Calculated properties

With DFT (r2SCAN), we obtain for Ge2Sb2S5 (Cm) a lattice constant a of 12.28 Å, a lattice parameter b of 5.477 Å, a cell parameter along the c axis of 8.612 Å, a calculated density of 4.223 g/cm^3, a mean nearest-neighbour distance of 2.484 Å and an interaxial angle β in the conventional cell of 131.8 deg.
With DFT (PBEsol), we obtain for P replacing S (next to 1 Cd and 3 Mg) in Cd2MgS3 (P3m1) (1 of 12 replaced) a lattice constant a of 4.084 Å, a cell parameter along the c axis of 10.05 Å, an average distance from the dopant site to its 4 nearest neighbors of 2.517 Å and a lattice volume change on a per-atom basis of 0.696 %.
With DFT (PBE), we obtain for Zn substituting for Sc in ScGaO3 (R-3) (1 in 8) a lattice constant a of 5.206 Å, a cell parameter along the c axis of 14.05 Å, an average distance from the dopant site to its 6 nearest neighbors of 2.171 Å and a lattice volume change on a per-atom basis of -0.286 %.
With DFT (PBEsol), we obtain for Ba2MgInGe2 (Pmm2) a lattice constant a of 4.608 Å, a lattice parameter b of 4.949 Å, a cell parameter along the c axis of 7.970 Å, a calculated density of 5.108 g/cm^3, a mean nearest-neighbour distance of 2.960 Å and a mean separation ⟨d⟩ between germanium and its 3 closest neighbors of 2.659 Å.
As measured, NaYS2 (R-3m) has a = 3.96 Å (X-ray diffraction). Calculations on NaYS2 (sodium yttrium sulfide) (R-3m) with DFT (r2SCAN) yield a lattice constant a of 3.972 Å and a cell parameter along the c axis of 19.81 Å.
With DFT (PBEsol), we obtain for WRuO4 (P-421m) a lattice constant a of 4.758 Å and a cell parameter along the c axis of 5.669 Å.
Calculations on Si5C3 (Pm) with DFT (r2SCAN) yield a lattice constant a of 5.736 Å, a lattice parameter b of 3.159 Å and a cell parameter along the c axis of 5.898 Å.
Calculations on MgPbSSe (R3m) with DFT (PBE) yield a lattice constant a of 4.036 Å, a cell parameter along the c axis of 20.30 Å, a calculated density of 5.961 g/cm^3, a mean nearest-neighbour distance of 2.796 Å and a shortest interatomic distance of 2.669 Å.